Computed values

Q: What does DFT-r2SCAN give for MgGa2HfN4 (R-3m)?
A: The calculated band-gap energy is 1.46 eV.

Q: What does DFT-r2SCAN give for CuAu-ordered CuGaS2 (P-4m2)?
A: The elastic shear modulus is 39 GPa and the E-modulus is 101 GPa.

Task: estimate the r2SCAN+U result for NiMn2GeO6 (R3).
Answer: site magnetic moment (max.) 4.08 μB, magnetic polarization J 0.70 T and lowest energy among non-FM spin configurations, referenced to FM -18 meV per magnetic atom

Q: What does DFT-r2SCAN give for MgPd3B (R-3c)?
A: The cell volume per atom is 14.2 A^3/atom.

Task: estimate the r2SCAN+U result for triclinic Li2Mn2OF6 (P-1).
Answer: B_0 60 GPa

Task: estimate the DFT (LDA) result for Rb2BaCu (P-3m1).
Answer: magnetic moment 0.00 μB/atom

Q: What does DFT-r2SCAN give for wurtzite AlSb (temperature: 300)?
A: The lattice contribution to the c-axis thermal conductivity at room temperature from Boltzmann transport theory at the r2SCAN level is 48.91 W/m·K.
In the lab, AlSb (F-43m) shows a thermal conductivity of 56 W/(m K) (300 K).

Q: What does DFT-HSE06 give for orthorhombic Hf2ZrO6 (Imma)?
A: The calculated smallest direct gap is 5.66 eV.

Task: estimate the DFT-PBEsol result for tetragonal BaLa2ZnS5 (I4/mcm).
Answer: enthalpy of formation -1.93 eV atom⁻¹

Q: What does DFT-PBEsol give for rhombohedral TiWRe2 (R-3m)?
A: The enthalpy of formation is -0.30 eV atom⁻¹.

Task: estimate the DFT-HSE06 result for rhombohedral TbCu3FeTi3O12 (R-3) (temperature: 300).
Answer: four-phonon scattering rate normalized to the total rate for heat-carrying phonons at room temperature (BTE at the HSE06 level) 15.8 % and phonon MFP at 50% of cumulative κ_L at room temperature from the HSE06 Boltzmann transport equation 3.9 nm

Q: What does DFT-r2SCAN give for an orthorhombic La2Si2O(001) slab (Pmmn)?
A: The surface formation energy is 0.49 J/m2.

Task: estimate the DFT-PBEsol result for LaZnAl3As4O (P3m1).
Answer: cell volume per atom 21.4 A^3/atom

Q: What does r2SCAN+U give for Ca2VO3 (P-3m1)?
A: The crystallographic density D_x is 4.03 g/cc and the formation energy with respect to competing phases is 27 meV/atom.

Task: estimate the r2SCAN+rVV10 result for Cd4Ge3SiAs8 (P-4).
Answer: B_0 66 GPa

Q: What does DFT-r2SCAN give for a monoclinic MgGa6Al5Nb3O24(40-3) slab (Cm) (remark: may be polar)?
A: The surface formation energy is 1.18 J/m2.